[PBEsol] bct Sn (space group No. 139): elastic constant C13 = 51.09 GPa, elastic constant C33 = 82.72 GPa, elastic constant C44 = 14.43 GPa, Poisson's ratio (Hill average) = 0.379, longitudinal speed of sound in a polycrystal = 3.154 km/s, transverse speed of sound in a polycrystal = 1.390 km/s [experiment: Sn (I41/amd): Poisson's ratio 0.36, longitudinal speed of sound 3300 m/s, or 3.3 km/s (293 K), transverse speed of sound 1.67 km/s (298 K)]
[PBEsol] TlInTe₅ (space group No. 5): formation energy = -0.1 eV per atom